MgTe (Pm$\bar{3}$n)
functional: r2SCAN
calculated band gap: 2.78 eV
expt.: MgTe (phase not stated): band gap 3.5 eV (approximate)

Si$_{2}$(CN$_{2}$)N$_{2}$ (Aea2)
functional: HSE06
calculated band gap: 5.79 eV

Ca3BiBO3 (P63/mmc)
functional: HSE06 with spin-orbit coupling
calculated band gap: 2.07 eV

MgGeN$_{2}$ (I$\bar{4}$2d)
functional: HSE06
calculated band gap: 3.93 eV
expt.: MgGeN2 (Pna21): band gap 4.28 eV (film, optical transmittance)

Ni5Zn3Ga2 (R-3m)
functional: r2SCAN
calculated band gap: 0.00 eV

BiScS$_{3}$ (Pnma)
functional: HSE06+D3
calculated band gap: 2.12 eV

LiCa$_{6}$Mg$_{4}$ScS$_{12}$ (C2)
functional: r2SCAN+rVV10
calculated band gap: 2.56 eV

Rb2MgSiS4 (I-42m)
functional: r2SCAN+rVV10
calculated band gap: 4.29 eV

TlY$_{2}$BiO$_{7}$ (C2)
functional: HSE06
calculated band gap: 2.24 eV

NaSrZr$_{2}$Zn$_{6}$ (R3m)
functional: r2SCAN+rVV10
calculated band gap: 0.00 eV

Ca$_{2}$PN$_{3}$ (Cmce)
functional: DD-RSH-CAM
calculated band gap: 4.67 eV

CsSeH (Pnna)
functional: HSE06
calculated band gap: 3.88 eV

MgGaAlO$_{4}$ (P4$_{1}$22)
functional: r2SCAN
calculated band gap: 4.50 eV

NiV$_{3}$O$_{9}$ (P$\bar{1}$)
functional: HSE06
calculated band gap: 2.32 eV

Sr11HgZn24O36 (P2/m)
functional: HSE06
calculated band gap: 2.58 eV

Hf5O9S (P21/c)
functional: r2SCAN
calculated band gap: 1.61 eV

MgHgGe$_{2}$P$_{4}$ (I$\bar{4}$)
functional: r2SCAN+rVV10
calculated band gap: 1.39 eV

P$_{3}$N$_{3}$F$_{6}$ (Pnma)
functional: DD-r2SCANH
calculated band gap: 10.81 eV

HfAl$_{4}$C$_{4}$ (P6$_{3}$mc), start: r²SCAN
functional: GW (G₀W₀@r2SCAN)
calculated band gap: 0.74 eV

KInGe$_{4}$Se$_{6}$S$_{4}$ (C222$_{1}$)
functional: HSE06
calculated band gap: 2.74 eV

CuAl3PN5 (P21)
functional: DD-r2SCANH with spin-orbit coupling
calculated band gap: 4.51 eV

MgNb2Se4 (Pbcn)
functional: HSE06
calculated band gap: 0.69 eV

cubic antiperovskite Sr$_{3}$BiN
functional: HSE06
calculated band gap: 0.94 eV
expt.: band gap 0.89 eV (powder, diffuse reflectance)

Ti3GeO8 (P4122)
functional: an optimally tuned hybrid with spin-orbit coupling
calculated band gap: 4.50 eV